argyrodite-type Ag7AsS6 by OFR2 => lattice constant a 10.406 Å [experiment: a = 10.475 Å (diffraction)]
Cs3Bi2I6Cl3 in P-3m1, no. 164 by DFT-HSE06 => lattice constant a 8.381 Å, lattice constant c 10.217 Å [experiment: a = 8.244, c = 10.034 Å (trigonal layered <111> halide perovskite, 300 K, synchrotron powder XRD refinement)]
LiNO3 in R-3c, no. 167 by PBE+D3 => lattice constant a 4.705 Å, lattice constant c 15.103 Å [experiment: a = 4.692, c = 15.206 Å (calcite type (NaNO3 structure), hexagonal cell, 293 K)]
pyrite-type SiAs2 by DFT (LDA) => lattice constant a 5.986 Å [experiment: a = 6.023 Å (diffraction)]
α-ZrSi in Pnma by optB88-vdW => lattice constant a 7.034 Å, lattice constant b 3.805 Å, lattice constant c 5.328 Å [experiment: a = 6.968, b = 3.778, c = 5.291 Å (diffraction, on the paper's own axes)]
cesium indium telluride CsInTe2 in C2/c, no. 15 by r2SCAN+rVV10 => lattice constant a 12.387 Å, lattice constant b 12.387 Å, lattice constant c 18.161 Å, cell angle β 99.83 degrees
Ba2GdInSe5 in Cmc21 by LAK => lattice constant a 4.358 Å, lattice constant b 19.361 Å, lattice constant c 13.630 Å [experiment: a = 4.269, b = 18.79, c = 13.269 Å (153 K, diffraction, on the paper's own axes)]
antifluorite Rb2O by BEEF-vdW => lattice constant a 6.960 Å [experiment: a = 6.74 Å (fluorite, X-ray diffraction)]
KY(TeO3)2 in Pnma, no. 62 by DFT-r2SCAN => lattice constant a 13.617 Å, lattice constant b 6.013 Å, lattice constant c 8.601 Å [experiment: a = 13.563, b = 5.991, c = 8.56 Å (298 K, diffraction, on the paper's own axes)]
KYbSiS4 in P21, no. 4 by DFT-r2SCAN => lattice constant a 6.398 Å, lattice constant b 6.619 Å, lattice constant c 8.540 Å, cell angle β 107.35 degrees [experiment: a = 6.316, b = 6.557, c = 8.571 Å (single crystal, 298 K, single-crystal X-ray diffraction, on the paper's own axes)]
chiolite (Na5Al3F14) by r2SCAN+D3 => lattice constant a 6.915 Å, lattice constant c 10.314 Å [experiment: a = 7.02, c = 10.38 Å (K7_5)]
intermetallic ZrAu2 in I4/mmm, no. 139 by revTPSS => lattice constant a 3.538 Å, lattice constant c 8.786 Å [experiment: a = 3.544, c = 8.732 Å (MoSi2 type)]
Li2In2SiS6 in Cc, no. 9 by DFT-r2SCAN => lattice constant a 12.174 Å, lattice constant b 7.076 Å, lattice constant c 12.151 Å, cell angle β 110.07 degrees [experiment: a = 12.074, b = 7.022, c = 12.08 Å (single crystal, 296 K, single-crystal diffraction, on the paper's own axes)]
cyanospinel K2Zn(CN)4 by rev-vdW-DF2 => lattice constant a 12.498 Å [experiment: a = 12.54 Å (spinel)]
spinel MnCr2S4 in Fd-3m by AM05 => lattice constant a 9.876 Å [experiment: a = 10.07 Å (spinel)]
Cr2SiO4 in Fddd, no. 70 by vdW-DF2 => lattice constant a 5.838 Å, lattice constant b 10.096 Å, lattice constant c 11.200 Å [experiment: a = 5.701, b = 9.585, c = 11.165 Å (diffraction, on the paper's own axes)]
HgSb4S8 in C2/c by DFT-PBE => lattice constant a 22.559 Å, lattice constant b 3.986 Å, lattice constant c 30.759 Å, cell angle β 103.99 degrees
D022 TiAl3 by r2SCAN+D4 => lattice constant a 3.813 Å, lattice constant c 8.535 Å [experiment: a = 3.849 Å (tetragonal)]
tetragonal scheelite BiVO4 in I41/a, no. 88 by r2SCAN+D4 => lattice constant a 5.111 Å, lattice constant c 11.576 Å [experiment: a = 5.147, c = 11.722 Å (tetragonal scheelite type)]
Pb2(VO)3(SeO3)5 in Pnma, no. 62 by LAK => lattice constant a 17.145 Å, lattice constant b 10.834 Å, lattice constant c 9.109 Å [experiment: a = 17.013, b = 10.71, c = 9.059 Å (293 K, diffraction, on the paper's own axes)]
NH4Cl in P-43m by DFT-PBE => lattice constant a 3.884 Å
rutile SnO2 in P42/mnm, no. 136 by vdW-DF3-opt2 => lattice constant a 4.783 Å, lattice constant c 3.229 Å [experiment: a = 4.738, c = 3.187 Å (cassiterite)]
Ag2GeS3 in Cmc21 by rev-vdW-DF2 => lattice constant a 11.772 Å, lattice constant b 7.016 Å, lattice constant c 6.512 Å [experiment: a = 11.79, b = 7.075, c = 6.342 Å (powder XRD refinement, on the paper's own axes)]
intermetallic Ti2Ag in I4/mmm, no. 139 by B3LYP => lattice constant a 2.967 Å, lattice constant c 12.026 Å [experiment: a = 2.95 Å (MoSi2 type (C11b))]
Tl4Ta2S11 in P-1 by DFT-PBEsol => lattice constant a 7.678 Å, lattice constant b 8.835 Å, lattice constant c 13.168 Å, cell angle α 73.09 degrees, cell angle β 88.91 degrees, cell angle γ 85.88 degrees
C15 YRh2 by DFT-HSE06 => lattice constant a 7.475 Å [experiment: a = 7.488 Å (C15 Cu2Mg type)]
SrMg3SiN4 in I41/a, no. 88 by DFT-r2SCAN => lattice constant a 11.510 Å, lattice constant c 13.532 Å [experiment: a = 11.495, c = 13.512 Å (293 K, diffraction)]
Re3B in Cmcm by HSEsol => lattice constant a 2.872 Å, lattice constant b 9.269 Å, lattice constant c 7.218 Å [experiment: a = 2.89, b = 9.313, c = 7.258 Å (diffraction, on the paper's own axes)]
Cs2SnI6 double perovskite by DFT-r2SCAN => lattice constant a 11.845 Å [experiment: a = 11.628 Å (cubic, powder, 298 K, XRD Rietveld refinement)]
Ca4GdO(BO3)3 in Cm by r2SCAN+D4 => lattice constant a 8.056 Å, lattice constant b 15.953 Å, lattice constant c 3.544 Å, cell angle β 101.28 degrees [experiment: a = 8.105, b = 16.032, c = 3.56 Å (295 K, powder XRD, on the paper's own axes)]
lithium nitride LiN3 in C2/m, no. 12 by DFT (LDA) => lattice constant a 5.314 Å, lattice constant b 3.206 Å, lattice constant c 4.692 Å, cell angle β 102.64 degrees [experiment: a = 5.627, b = 3.319, c = 4.979 Å (on the paper's own axes)]
Bi2Ge3O9 in P63/m, no. 176 by vdW-DF3-opt2 => lattice constant a 6.980 Å, lattice constant c 9.968 Å [experiment: a = 7.006, c = 9.786 Å (diffraction)]